At the HSE level, InIr₂PS₃ (Ima2) shows a computed min. direct gap of 1.67 eV.

According to r²SCAN, RbSr₂Nb₃O₁₀ (P4/mmm) has an atomic volume of 14.7 A^3/atom. When it is measured, the volume is 14.48 Å³/atom (diffraction).